Computed values

## Na2TaSbO6 (Fm-3m), at 12 GPa
r²SCAN results
theoretical direct band gap: 4.422 eV

## TaRuRhCo (Pmmm, #47), at 7.5 GPa
PBE results
lattice parameter a: 3.745 Å
unit-cell edge length b: 3.783 Å
unit cell dimension c: 3.824 Å
volumetric mass density: 13.60 g/cm3
average nearest-neighbor distance ⟨d_NN⟩: 2.662 Å

## Ba3SnO4, atomically thin sheet
PBEsol results
unit-cell edge length b: 7.906 Å
average nearest-neighbor distance ⟨d_NN⟩: 2.323 Å
vertical height h between the lowest and highest atoms: 2.244 Å
minimum first-shell distance around Sn: 2.136 Å
first-shell Sn bond distance (max.): 2.136 Å

## GeSiO4 (Pmn21)
r²SCAN results
theoretical band gap E_g: 3.7 eV

## Tl2PbSnI6 (P4/mmm, #123)
PBE results
ΔH_f: -0.6 eV per atom

## LiGaO2 (Cmmm, #65)
vdW-DF-cx results
ΔH_f: -2.1 eV per atom

## Hf2ZrTaO8 (Pmm2, #25), -1% biaxial strain in the (001) plane
PBE results
first-shell Ta bond distance (max.): 2.039 Å
strain perpendicular to the (001) plane: 0.501 %

## Sr2PbSnO6 (C2/m, #12), +4.5% biaxial strain in the (001) plane, other dimensions held
PBE results
average nearest-neighbor distance ⟨d_NN⟩: 2.239 Å
minimum first-shell distance around Sn: 2.123 Å
first-shell Sn bond distance (max.): 2.163 Å

## Ag (Fm-3m)
PBE results
bulk modulus B: 91 GPa
experiment: bulk modulus = 105 GPa (adiabatic)

## BeAl (R-3m, #166)
LDA results
DOS within ~0.2 eV of E_F: 0.280 states/eV per atom
Fermi-surface average of v_F: 12.73 10⁵ m/s
total energy with respect to the P-6m2 structure: -83.55 meV atom⁻¹

## AgCrHfS4 (P2/m, #10), +0.8% uniaxial strain along [100]
PBEsol results
volume per atom: 19 Å³ per atom

## BaCaZr2O6 (Imm2, #44), -2.25% uniaxial strain along [100]
PET-OMat-S (machine-learned potential) results
energy relative to the unstrained structure: 4.784 meV atom⁻¹
uniaxial stress (+ tensile, − compressive): -4.765 GPa

## Ti3SnS8, atomically thin sheet
PBE results
workfunction: 6.2 eV

## NaCl-type AgF, -1.2% uniaxial strain along [001]
LDA results
volumetric mass density: 7.685 g/cm3
average nearest-neighbor distance ⟨d_NN⟩: 2.365 Å
minimum first-shell distance around F: 2.365 Å
first-shell F bond distance (max.): 2.407 Å
average lateral strain: 0.553 %
experiment: unstrained AgF (Fm-3m): density = 7.076 g/cm³ (293 K)

## CuCl (P63mc), on the lattice of CuBr
PBE+D4 results
Voigt–Reuss–Hill shear modulus: 11.74 GPa
VRH-averaged elastic modulus E: 29.48 GPa
second-order elastic constant C11: 36.59 GPa
second-order elastic constant C12: 14.40 GPa
second-order elastic constant C13: 8.69 GPa
experiment: unstrained CuCl (F-43m): Young's modulus = 24.8 GPa; unstrained CuCl (zincblende, F-43m): shear modulus = 8.78 GPa (Hill average from single-crystal stiffnesses, ultrasonic pulse)

## HfV3O8 (C2/m, #12)
CHGNet 0.3.0 (machine-learned potential) results
lowest zone-centre optic mode frequency (negative when imaginary): -126.7 1/cm

## hexagonal WO3 (P6/mmm, #191), +0.5% uniaxial strain along [11-20]
HSE06@PBE results
theoretical band gap E_g: 2.2 eV
experiment: WO3 (hexagonal, P6/mmm): optical gap = 3.17 eV (nanostructure, hydrothermal nanosheet film grown with 20% ethanol, UV-Vis Tauc plot)

## In10SbP3As6 (P1)
revTPSS results
remark: doubtful: so small a gap may close between the k-points
theoretical band gap E_g: 0.0 eV

## K2AgI3 (P-3m1, #164)
PBEsol results
lowest zone-centre optic mode frequency (negative when imaginary): 38.17 1/cm
mean electronic dielectric constant ε_∞: 3.939
n_∞ (orientational average): 1.985
refractive index difference n_e − n_o: -0.120

## CoF2 (P42/mnm, #136)
r²SCAN results
ΔH_f: -2.3 eV per atom
experiment: formation enthalpy = -159 kcal/mol (single crystal, 298 K)

## LiW2O4 (Fd-3m, #227)
r²SCAN results
DOS within ~0.4 eV of E_F: 0.383 states/eV per atom

## ordered Mg0.5Zn0.5S (Cm, #8), -1.2% biaxial strain in the (001) plane
PBEsol results
volume per atom: 21 Å³ per atom

## GaAlO3 (Cm), -1.5% biaxial strain in the (100) plane
PBE0@PBE results
theoretical band gap E_g: 5.8 eV
experiment: GaAlO3 (alloy, R-3c): band gap = 6.45 eV (film, XPS energy-loss onset)

## paraelectric CsH2PO4, +1.5% biaxial strain in the (001) plane
PBE results
remark: doubtful
m_h* (harmonic average over directions): 5.656 m_0

## KLaTi2O6 (Amm2, #38), +3% uniaxial strain along [100]
PBEsol results
remark: doubtful
average electron effective mass: 0.59 m_0

## NaLiCrO3 (P1, #1)
r²SCAN results
maximum atom-resolved spin moment: 2.100 μB

## MnGe4Se2Te3 (I4mm, #107), +2% uniaxial strain along [001]
SevenNet-l3i5 (machine-learned potential) results
volume per atom: 26 Å³ per atom

## ScInN2 (P-3m1)
PBE results
m_h* (harmonic average over directions): 0.424 m_0

## ZnGeN2 (R3m, #160)
PBE results
volume per atom: 12 Å³ per atom
experiment: ZnGeN2 (Pna21): volume = 11.40 Å³/atom (diffraction)

## cubic LaTiO3 (Pm-3m, #221)
r²SCAN results
DOS within ~0.2 eV of E_F: 0.410 states/eV per atom

## ordered Si0.5Ge0.25Sn0.25 (P-4m2, #115), +1.2% biaxial strain in the (001) plane
LDA results
volume per atom: 24 Å³ per atom

## Co8Pt4Ge5 (I4/m, #87)
PBE results
lattice parameter a: 9.084 Å
unit cell dimension c: 5.499 Å